Calculated properties

## HfZrSiGeTe$_8$, 2D form, uniaxial strain of -1% parallel to the shortest primitive vector
DFT-r2SCAN results
calculated minimum direct energy gap: 0.941 eV

## AuCu3-type LaPb$_3$, -2% (001) biaxial strain
DFT-PBEsol results
volume: 28.6 Å^3/atom
observed: unstrained LaPb3 (Pm-3m): volume = 30.16 Å³/atom (diffraction)

## CuBi in P6$_3$/mmc, uniaxial strain ∥ [1$\bar{1}$00]: +3.6%
DFT-PBEsol results
minimum optical phonon frequency ω$_{min}$ at the Γ point (imaginary modes negative): 55.89 1/cm

## CSi$_2$ in Imma
DFT-PBE results
density of states within about 0.2 eV of the Fermi energy: 0.166 states/eV per atom

## BeSc$_3$PS$_4$ in P$\bar{4}$3m
revTPSS results
volume: 19.6 Å^3/atom

## Y4S3Te3 in R3m
PBE+D3(BJ) results
remark: doubtful: the gap is so narrow that the bands may be inverted
m$_e$*: 0.40 mₑ

## Cs$_4$TlF$_5$ in C2/m
DFT-PBE results
remark: doubtful
harmonic mean of the directional hole effective masses: 6.990 mₑ

## Mg3CdO4 in Pm-3m, +1% biaxial strain in the (001) plane
BLYP results
calculated minimum direct energy gap: 2.579 eV

## Ba2Bi2O5 in P21/c
HSE06@PBE results
calculated minimum direct energy gap: 3.011 eV

## PtZnSi$_2$ in P$\bar{3}$m1
SevenNet-0 (machine-learned potential) results
stiffness matrix element C11: 70.06 GPa
stiffness matrix element C12: 71.64 GPa
stiffness matrix element C13: 52.98 GPa
stiffness matrix element C33: 223.8 GPa
stiffness matrix element C44: 9.48 GPa

## ZrGe2SiO8 in C2/m
HSE06@PBE results
calculated VBM–CBM gap: 4.14 eV

## Pd$_3$CoSe$_2$Te$_2$ in P3m1, under biaxial strain of +2.4% in the (0001) plane, other dimensions fixed
DFT-PBE results
density of states within about 0.2 eV of the Fermi energy: 0.772 states/eV per atom
strain energy E$_s$: 14.91 meV atom⁻¹
average of the two in-plane principal stresses (tension taken as positive): 4.867 GPa

## WAlCrN$_3$ in R32
BLYP results
remark: doubtful: it includes the strain energy of another functional's geometry
heat of formation: -0.59 eV/atom

## AuGaSSe in P$\bar{6}$m2
PBE+D3 results
remark: doubtful: it includes the strain energy of another functional's geometry
heat of formation: -0.14 eV/atom

## TiVO$_3$ in R3c, -2.4% (11$\bar{2}$0) biaxial strain
DFT-PBE results
magnetic moment: 0.30 Bohr magnetons per atom

## WMo in R3, uniaxial strain ∥ [1$\bar{1}$00]: +0.5%
PET-OMat-S (machine-learned potential) results
volume: 16.3 Å^3/atom

## Fe$_2$Pt$_3$Ni in P2/m, shear strain of +1.5% between the [001] and [010] directions
EAM (force field) results
strain energy E$_s$: 0.498 meV atom⁻¹
τ: 0.835 GPa

## La$_3$ReO$_8$ in Cmcm
DFT-PBEsol results
remark: doubtful
m$_e$*: 2.99 mₑ

## spinel cadmium chromium sulfide in Fd$\bar{3}$m
DFT-PBEsol results
lattice parameter along the a axis: 10.15 angstrom
mass per unit volume: 4.378 g/cc
mean nearest-neighbour distance: 2.400 angstrom
observed: a = 10.21 Å (spinel), density = 4.23 g/cm³ (spinel)

## Sb$_3$Al$_3$PAs$_5$ in P3m1
DFT (LDA) results
minimum optical phonon frequency ω$_{min}$ at the Γ point (imaginary modes negative): -32.28 1/cm

## TiNbRu$_2$ in P4/mmm
DFT-PBEsol results
volume: 14.7 Å^3/atom

## ZrPtSe$_4$ in P2/m
PBE+D3(BJ) results
lattice parameter along the a axis: 5.891 angstrom
unit cell dimension b: 3.753 angstrom
unit-cell parameter c: 6.038 angstrom
mass per unit volume: 7.500 g/cc
mean nearest-neighbour distance: 2.583 angstrom
lattice parameter β (conventional cell): 92.98 °

## hexagonal yttrium oxide in P$\bar{3}$m1
DFT-PBE results
remark: without LO-TO splitting
highest Γ-point phonon frequency: 485 1/cm
observed: Y2O3 (Ia-3): highest zone-centre phonon = 592 cm⁻¹ (powder, Raman)

## CaPbTi2O6 in Amm2
PBEsol+U results
remark: doubtful: it relaxed to a cell whose proportions differ from the given one's by over 8%
volume: 12.3 Å^3/atom